CuReO$_4$ (space group P$\bar{4}$3m, cubic) / r²SCAN+U+rVV10 / K$_0$ 89 GPa [lab value: CuReO4 (I41cd): bulk modulus = 26 GPa (295 K, synchrotron X-ray diffraction in a diamond anvil cell with helium)]
KNaSbAsF$_{10}$ (space group P$\bar{1}$, triclinic) / DFT-HSE06 / calculated lowest direct bandgap 4.89 eV / calculated electronic band gap E$_g$ with SOC included 4.90 eV
Zr$_2$MoAl$_3$ (space group P6$_3$/mmc, hexagonal) / DFT-r2SCAN / enthalpy of formation -0.46 eV atom⁻¹
K$_2$La$_5$In$_2$Te$_6$ (space group P6$_3$mc, hexagonal) / r²SCAN+rVV10 / density 5.55 g cm⁻³ / energy relative to competing phases 13 meV atom⁻¹ / cohesive energy E$_c$ 4.45 eV atom⁻¹ / DOS at E$_F$ 0.23 per eV per atom
LiV2O4 (space group Fd-3m) / DFT-r2SCAN / net magnetic moment μ 0.43 μB/atom
Mn$_2$CrSbO$_6$ (space group P2$_1$, monoclinic) / r²SCAN+U / density 5.54 g cm⁻³ / energy relative to competing phases 34 meV atom⁻¹
Hf$_5$Ru$_8$Pt$_{15}$B$_4$ (space group P$\bar{6}$m2, hexagonal) / DFT-r2SCAN / atomic volume 14.3 Å³/atom
BaSr$_3$Ti$_2$Ge$_2$O$_{12}$ (space group Pn$\bar{3}$m, cubic) / DFT-HSE06 / atomic volume 11.6 Å³/atom